How well do first-principles methods describe Ag3BO3 (R32)?

Lattice constant a: calculated: r2SCAN 10.08 Å | lab: 9.873 Å (diffraction)
Lattice constant c: calculated: r2SCAN 3.181 Å | lab: 3.381 Å (single crystal, X-ray diffraction)
Volume: calculated: PBEsol 12.83 Å³/atom; SevenNet-0 (machine-learned potential) 13.97 Å³/atom; r2SCAN+rVV10 13.02 Å³/atom; LDA 12.43 Å³/atom; r2SCAN 13.36 Å³/atom; PET-OMat-S (machine-learned potential) 13.95 Å³/atom; WC 12.8 Å³/atom | lab: 13.59 Å³/atom (diffraction)